Calculated properties

## antifluorite Li2Se
HSE06@PBE results
computed VBM–CBM gap: 3.77 eV

## cubic SrCl2, under an applied pressure of 1.5 GPa
DFT (LDA) results
bulk modulus K: 51 GPa
measured: SrCl2 (fluorite, Fm-3m) at ambient pressure: bulk modulus = 36.81 GPa (single crystal, 298 K, adiabatic, Hill average from single-crystal elastic constants, Brillouin scattering)

## antifluorite Na2Te, ε_biax = -0.8% in the (001) plane
WC results
computed direct band gap: 2.110 eV

## CsCl-type ScRu
DFT-r2SCAN results
electron-phonon coupling strength λ: 0.368
300 K electron mean free path: 11.12 nm

## wurtzite InSb (space group P6_3mc)
DFT-PBEsol results
remark: without LO-TO splitting
ω_max(Γ): 175 cm⁻¹
measured: InSb (zincblende, F-43m): highest zone-centre phonon = 179.6 cm⁻¹ (300 K, polarized micro-Raman)

## HfNb2N3 (space group I4/mmm)
DFT-r2SCAN results
formation enthalpy: -1.41 eV/atom

## H-phase Ti2AlC, ε_biax = +0.75% in the (0001) plane
DFT-PBEsol results
unit cell dimension a: 3.061 Å
c: 13.59 Å
volumetric mass density: 4.058 g/cm³
average nearest-neighbor distance ⟨dNN⟩: 2.292 Å
minimum first-shell distance around Al: 2.876 Å
largest Al–ligand distance in the first coordination shell: 3.061 Å
measured: unstrained Ti2AlC (211 MAX phase, P63/mmc): density = 4.1 g/cm³; unstrained Ti2AlC (P63/mmc): a = 3.058, c = 13.649 Å (polycrystal)

## Ta2MoN3 (space group P-6m2)
DFT-PBEsol results
remark: without LO-TO splitting
ω_max(Γ): 601 cm⁻¹